Computed values

- Ge2N2O in Cmc21, -2% uniaxial strain along [010]: LDA cell volume per atom 13.1 A^3/atom; vs expt.: unstrained Ge2N2O (Cmc21): volume 13.68 Å³/atom (diffraction)
- trigonal BaMoPO6 in P312, trigonal: MACE-MPA-0 (machine-learned potential) cell volume per atom 14.2 A^3/atom
- orthorhombic Ti3VN2 in Imma, orthorhombic: PBEsol cell volume per atom 11.6 A^3/atom
- rhombohedral ZnSnCl6 in R-3, rhombohedral: PET-MAD-S 1.6 (machine-learned potential) cell volume per atom 22.9 A^3/atom
- cubic V6CrGe in Pm-3, cubic, at 6 GPa: r2SCAN cell volume per atom 12.7 A^3/atom
- triclinic TaMo4Se10 in P1, triclinic, at 3 GPa: GFN1-xTB (tight binding) cell volume per atom 18.4 A^3/atom
- orthorhombic CoPt2Cu3 in Pmmm, orthorhombic, under biaxial strain of +1.5% in the (001) plane: PBEsol cell volume per atom 12.8 A^3/atom
- orthorhombic CrNi3As2 in Ibam, orthorhombic: r2SCAN cell volume per atom 13.0 A^3/atom
- orthorhombic RbScGaF7 in Amm2, orthorhombic: r2SCAN cell volume per atom 13.5 A^3/atom
- orthorhombic YIn3AlN5 in Imm2, orthorhombic: r2SCAN cell volume per atom 14.9 A^3/atom
- In5Ga2SbN8 in P3m1: MACE-MPA-0 (machine-learned potential) cell volume per atom 15.5 A^3/atom
- wurtzite MgSe in P63mc, -2.25% uniaxial strain along [11-20]: PBEsol cell volume per atom 26.0 A^3/atom
- rhombohedral Sn2Se3 in R-3m, rhombohedral: rVV10 cell volume per atom 27.1 A^3/atom
- monoclinic NiIrGe2 in P21/c, monoclinic, under biaxial strain of -2.25% in the (001) plane: PET-OMat-S (machine-learned potential) cell volume per atom 14.4 A^3/atom
- orthorhombic Ti2Mo5Co in Pmmm, orthorhombic, uniaxial [100] strain of +2%: PBEsol cell volume per atom 14.8 A^3/atom
- tetragonal SrRhCuGe2 in I-4m2, tetragonal: PBEsol cell volume per atom 18.6 A^3/atom
- Ti2MoGe2 in P4/mbm: r2SCAN cell volume per atom 15.6 A^3/atom
- rhombohedral Cd5S3SeTe in R3m, rhombohedral: r2SCAN cell volume per atom 22.3 A^3/atom
- orthorhombic WV2C in Cmcm, orthorhombic: PBEsol cell volume per atom 11.1 A^3/atom
- tetragonal CsRbCd2SbAs in P4mm, tetragonal: HSE06 cell volume per atom 33.6 A^3/atom
- rhombohedral Ti5C3P2 in R-3m, rhombohedral: HSE06 cell volume per atom 11.9 A^3/atom
- monoclinic C6H8N2O4S in P21/m, monoclinic: SevenNet-0+D3(BJ) (machine-learned potential) cell volume per atom 9.8 A^3/atom
- trigonal Hf3Br2Cl4 in P3m1, trigonal: r2SCAN+D3(BJ) cell volume per atom 22.2 A^3/atom
- Hf3VCo2Ge3 in Amm2: HSE12s+SOC cell volume per atom 15.9 A^3/atom